First-principles data

lanthanum mononitride (P63/mmc, no. 194); PBEsol; cell volume per atom 20.9 Å³ per atom [measured: LaN (Fm-3m): volume = 18.30 Å³/atom (diffraction)]
Rh8CuAu (P4/m); rMS-RPBEl; cell volume per atom 13.8 Å³ per atom
Ga7P2Sb5 (R3m); PET-MAD-S 1.6+D3(BJ) (machine-learned potential); cell volume per atom 25.9 Å³ per atom
ZrAgZnIn (Cmm2); HSE06; cell volume per atom 19.0 Å³ per atom
WPt4 (I4/m, no. 87); HSE06; cell volume per atom 15.1 Å³ per atom
BaMg2S3 (Immm, no. 71); r2SCAN; cell volume per atom 23.1 Å³ per atom
Zn3HgS3Se (Amm2); MACE-MPA-0 (machine-learned potential); cell volume per atom 22.7 Å³ per atom
Fe2CoSi (C2/m, no. 12); PBEsol (remark: doubtful: it relaxed to a cell whose proportions differ from the given one's by over 8%); cell volume per atom 10.7 Å³ per atom
Cu2HgGeSe2Te2 (Fmm2), +1.6% biaxial strain in the (010) plane; r2SCAN; cell volume per atom 26.5 Å³ per atom
ordered Cs0.5Li0.5Cl (P4/nmm, no. 129); r2SCAN; cell volume per atom 28.4 Å³ per atom
Cu2CaCl4 (P-42m, no. 111); LDA; cell volume per atom 22.6 Å³ per atom
Ca2ZnAl3 (R-3m, no. 166); LDA; cell volume per atom 19.5 Å³ per atom